Simulation summary

tetragonal Hf₂ZrNbO₈ (No. 115); r2SCAN; lattice constant a 3.568 Å; lattice constant c 10.30 Å; density 8.470 g/cm³; mean distance to the nearest neighbour 2.053 Å; shortest distance from Zr to its first shell of neighbours 2.066 Å; longest distance from Zr to its first shell of neighbours 2.066 Å
tetragonal ThSbSe (No. 129); r2SCAN; lattice constant a 4.289 Å; lattice constant c 8.789 Å; density 8.890 g/cm³; mean distance to the nearest neighbour 3.038 Å
cubic PbTiO₃, Pm-3m starting model; PBE; lattice constant a 3.969 Å; density 8.051 g/cm³; mean distance to the nearest neighbour 2.149 Å; shortest distance from Pb to another atom 2.806 Å; vs measured: a = 3.97 Å (cubic); PbTiO3 (tetragonal, P4mm): density 7.999 g/cm³ (single crystal)
tetragonal MnFe₂Al (No. 139); PBEsol; lattice constant a 3.959 Å; lattice constant c 5.589 Å; density 7.338 g/cm³; mean distance to the nearest neighbour 2.423 Å; shortest distance from Mn to its first shell of neighbours 2.423 Å; longest distance from Mn to its first shell of neighbours 2.423 Å
monoclinic ZrNbRu₂Si₂ (No. 6); r2SCAN; lattice constant a 6.550 Å; lattice constant b 3.756 Å; lattice constant c 11.18 Å; density 8.012 g/cm³; mean distance to the nearest neighbour 2.539 Å; β of the conventional cell 90.40 °
orthorhombic VCo₂NiSi₂ (No. 26); PBE; lattice constant a 3.588 Å; lattice constant b 6.770 Å; lattice constant c 5.833 Å; density 6.650 g/cm³; mean distance to the nearest neighbour 2.302 Å
Al2NP (R3m), +1.5% biaxial strain in the (0001) plane; PBEsol; lattice constant a 3.497 Å; lattice constant c 17.30 Å; density 2.690 g/cm³; mean distance to the nearest neighbour 2.036 Å; shortest distance from Al to its first shell of neighbours 1.901 Å; longest distance from Al to its first shell of neighbours 2.081 Å
orthorhombic RhTe₂ (No. 58); PBEsol; lattice constant a 5.395 Å; lattice constant b 6.402 Å; lattice constant c 4.071 Å; density 8.458 g/cm³; mean distance to the nearest neighbour 2.640 Å; shortest distance from Te to its first shell of neighbours 2.640 Å; vs measured: RhTe2 (pyrite, Pa-3): density 8.84 g/cm³ (polycrystal)
hexagonal ZrBeSi (No. 194), -2% isotropic strain within the (11-20) plane; PBEsol; lattice constant a 3.665 Å; lattice constant c 7.009 Å; density 5.154 g/cm³; mean distance to the nearest neighbour 2.320 Å; shortest distance from Zr to its first shell of neighbours 2.720 Å; longest distance from Zr to its first shell of neighbours 2.779 Å; vs measured: unstrained ZrBeSi (filled NiAs type, P63/mmc): a = 3.71, c = 7.19 Å (X-ray diffraction), density 4.95 g/cm³ (X-ray diffraction)
orthorhombic ZrTiNbN₃ (No. 44), -1.5% [100] uniaxial strain; PBE; lattice constant a 3.074 Å; lattice constant b 4.438 Å; lattice constant c 9.495 Å; density 7.024 g/cm³; mean distance to the nearest neighbour 2.169 Å; shortest distance from Ti to its first shell of neighbours 2.115 Å
KFeBO3 (P212121); PBE+U; lattice constant a 7.011 Å; lattice constant b 7.028 Å; lattice constant c 7.051 Å
trigonal Li₂SrCrO₄ (No. 152); PBE+U; lattice constant a 5.193 Å; lattice constant c 12.79 Å
tetragonal Cu₂CdSiSe₄ (No. 82), +0.5% [001] uniaxial strain; PBEsol; lattice constant a 5.596 Å; lattice constant c 11.30 Å; density 5.476 g/cm³; mean distance to the nearest neighbour 2.379 Å; shortest distance from Cu to its first shell of neighbours 2.384 Å; longest distance from Cu to its first shell of neighbours 2.422 Å
tetragonal CdSnO₂ (No. 129), pressurized to 2 GPa; rVV10; lattice constant a 4.063 Å; lattice constant c 7.847 Å; density 6.746 g/cm³; mean distance to the nearest neighbour 2.247 Å; shortest distance from O to its first shell of neighbours 2.229 Å; longest distance from O to its first shell of neighbours 2.303 Å
monoclinic ScCu₂InO₄ (No. 12), +0.75% [001] uniaxial strain; r2SCAN; lattice constant a 11.64 Å; lattice constant b 3.261 Å; lattice constant c 5.721 Å; density 5.443 g/cm³; mean distance to the nearest neighbour 1.911 Å; shortest distance from In to its first shell of neighbours 2.176 Å
WMoGe2Si2 (Cm), -1% biaxial strain in the (001) plane; PBEsol; lattice constant a 7.926 Å; lattice constant b 4.555 Å; lattice constant c 9.235 Å; density 9.586 g/cm³; mean distance to the nearest neighbour 2.601 Å; shortest distance from W to its first shell of neighbours 2.590 Å
hexagonal Cu₃Sn (No. 194), -1% isotropic strain within the (0001) plane; LDA; lattice constant a 5.378 Å; lattice constant c 4.228 Å; density 9.702 g/cm³; mean distance to the nearest neighbour 2.566 Å; shortest distance from Cu to its first shell of neighbours 2.528 Å; longest distance from Cu to its first shell of neighbours 2.850 Å; vs measured: unstrained Cu3Sn (orthorhombic Cu3Ti type, Pmmn): density 8.9 g/cm³
Mg3MnO4 (C2/m), +1.5% uniaxial strain along [001]; PBEsol; lattice constant a 9.999 Å; lattice constant b 2.987 Å; lattice constant c 5.312 Å; density 4.079 g/cm³; mean distance to the nearest neighbour 2.111 Å; shortest distance from Mg to its first shell of neighbours 2.089 Å
CoCuGeSi (Pmc21), +1.2% uniaxial strain along [010]; PBEsol; lattice constant a 3.392 Å; lattice constant b 5.799 Å; lattice constant c 5.280 Å; density 7.136 g/cm³; mean distance to the nearest neighbour 2.309 Å; shortest distance from Ge to its first shell of neighbours 2.336 Å
HfMoN2 (P-3m1), -1.5% biaxial strain in the (0001) plane; PBE; lattice constant a 2.917 Å; lattice constant c 5.843 Å; density 11.66 g/cm³; mean distance to the nearest neighbour 2.214 Å; shortest distance from N to its first shell of neighbours 2.199 Å; longest distance from N to its first shell of neighbours 2.260 Å
orthorhombic LiGdF₄ (No. 63); PBE+U; lattice constant a 10.61 Å; lattice constant b 8.416 Å; lattice constant c 7.087 Å
Ba3Si4 (P42/mnm), +0.75% biaxial strain in the (110) plane; PBEsol; lattice constant a 8.407 Å; lattice constant c 11.89 Å; density 4.144 g/cm³; mean distance to the nearest neighbour 2.817 Å; shortest distance from Si to its first shell of neighbours 2.418 Å; longest distance from Si to its first shell of neighbours 2.439 Å; vs measured: unstrained Ba3Si4 (P42/mnm): a = 8.523, c = 11.832 Å
TaO2F (P42/mmc); PBE; lattice constant a 3.977 Å; lattice constant c 7.767 Å; density 6.269 g/cm³; mean distance to the nearest neighbour 1.965 Å; shortest distance from O to its first shell of neighbours 1.942 Å; longest distance from O to its first shell of neighbours 1.989 Å
monoclinic RuCoPd₂Si₈ (No. 10), pressurized to 2.5 GPa; PBE; lattice constant a 7.033 Å; lattice constant b 3.888 Å; lattice constant c 6.934 Å; density 5.583 g/cm³; mean distance to the nearest neighbour 2.361 Å; mean distance from the Pd site to its 8 nearest neighbours 2.490 Å
hexagonal TiMo₃S₈ (No. 187); r2SCAN+D3(BJ); lattice constant a 3.204 Å; lattice constant c 24.45 Å; density 4.522 g/cm³; mean distance to the nearest neighbour 2.405 Å; shortest distance from Mo to its first shell of neighbours 2.408 Å; longest distance from Mo to its first shell of neighbours 2.408 Å
hexagonal Cu₂NiSe₃ (No. 187), pressurized to 6 GPa; PBE; lattice constant a 3.913 Å; lattice constant c 16.81 Å; density 6.296 g/cm³; mean distance to the nearest neighbour 2.315 Å; shortest distance from Se to its first shell of neighbours 2.259 Å; longest distance from Se to its first shell of neighbours 2.423 Å
tetragonal In₂GaSb₃ (No. 119), +2% isotropic strain within the (001) plane; PBE; lattice constant a 4.688 Å; lattice constant c 19.10 Å; density 5.260 g/cm³; mean distance to the nearest neighbour 2.815 Å; shortest distance from In to its first shell of neighbours 2.870 Å; longest distance from In to its first shell of neighbours 2.873 Å
CdSn2ZnO4 (Pmm2), at 6 GPa; r2SCAN+D3(BJ); lattice constant a 5.362 Å; lattice constant b 5.427 Å; lattice constant c 3.988 Å; density 6.856 g/cm³; mean distance to the nearest neighbour 2.060 Å
orthorhombic GaAlAsSb (No. 25), -2.25% [100] uniaxial strain; PBEsol; lattice constant a 4.185 Å; lattice constant b 4.090 Å; lattice constant c 5.958 Å; density 4.777 g/cm³; mean distance to the nearest neighbour 2.512 Å; shortest distance from Sb to its first shell of neighbours 2.599 Å
AgCuIn2Se2S2 (P-4); PBE; lattice constant a 5.862 Å; lattice constant c 11.74 Å; density 5.131 g/cm³; mean distance to the nearest neighbour 2.458 Å; shortest distance from Se to its first shell of neighbours 2.478 Å; longest distance from Se to its first shell of neighbours 2.644 Å
tetragonal AlS (No. 140), pressurized to 2 GPa; r2SCAN; lattice constant a 7.483 Å; lattice constant c 5.702 Å; density 2.456 g/cm³; mean distance to the nearest neighbour 2.395 Å
Ti2PtNiSi4 (Pm); PBE; lattice constant a 5.416 Å; lattice constant b 3.666 Å; lattice constant c 6.011 Å; density 6.426 g/cm³; mean distance to the nearest neighbour 2.412 Å; β of the conventional cell 90.56 °